According to r2SCAN, AgCrSe2 [No. 160] has a largest atom-resolved magnetic moment of 2.93 μB, a Js of 0.00 T and a ferromagnetic stabilization energy relative to the lowest competing magnetic order of -2 meV per magnetic atom. As measured, it has an ordered moment of 2.53 μB (for Cr, at 1.5 K, by neutron diffraction, on a powder) and a saturation moment per atom of 0.7 μB (hexagonal delafossite-type, polar R3m, single crystal, in a saturating field, pulsed-field magnetization). According to r2SCAN, Hf2N2Ni [No. 139] has a shear elastic modulus of 152 GPa and a Young's modulus E of 382 GPa. At the r2SCAN level, P2Se6Zr [No. 84] shows an E_form of -0.6 eV/atom. At the r2SCAN level, AgAlTe4Zn2 [No. 121] shows a K0 of 49 GPa. According to r2SCAN+U, Co6O25Sr12Zn2 [No. 12] has a theoretical density of 5.39 g/cm^3 and an energy above the convex hull of competing phases of 27 meV atom⁻¹. At the HSE06+D3 level, CuS3Ta [No. 62] shows a computed energy gap of 1.1 eV. In the lab, it shows an optical gap of 1.0 eV (roughly, at an unstated temperature, by diffuse reflectance, on a powder). According to r2SCAN, the (101) surface of Co3Ga2Sn2 [Immm] has an E_vac − EF of 4.6 eV. According to PBEsol+DMFT at 600 K with a fixed double counting, paramagnetic, Ti3NbC4 [Pm-3m] has a band gap of the paramagnetic state from DMFT of 0.0 eV, a m*/m_band (DMFT) of 1.10, an electronic specific heat coefficient γ per formula unit from dynamical mean-field theory of 5.0 mJ/(mol K²), an instantaneous local moment from dynamical mean-field theory of 1.494 μB and a long-time μ_loc (DMFT) of 0.00 μB. According to AMSET (on r2SCAN's bands), AsErOZn [No. 129] has a μn in the cell of 11.8 cm²/(V s) and a hole mobility in the cell of 36.6 cm²/(V s). According to HSE06, In2O3 [Pbcn] has a computed energy gap of 2.5 eV. Experiment gives In2O3 (cubic, Ia-3) a band gap of 2.6 eV (indirect, forbidden). At the r2SCAN level, the (100) surface of zircon-type ScPO4 [I41/amd] shows a surface energy σ of 0.8 J/m^2. At the r2SCAN level, HfN2Zn [No. 156] shows a shear elastic modulus of 94 GPa and a Young's modulus E of 243 GPa. At the diffusion Monte Carlo on cohesion (with LDA's fixed nodes, against r2SCAN+rVV10) level, ClI2Y [No. 12] shows a DMC correction to the cohesive energy of -0.03 eV/atom. According to r2SCAN+rVV10, Sn2H3CPO3Cl2 [P-1] has a K0 of 18 GPa. According to r2SCAN+rVV10, B6CLi [No. 38] has a shear elastic modulus of 194 GPa and a Young's modulus E of 442 GPa. At the r2SCAN level, a (001)-oriented surface of Ge2La3Zn2 [No. 71] shows an E_vac − EF of 2.2 eV.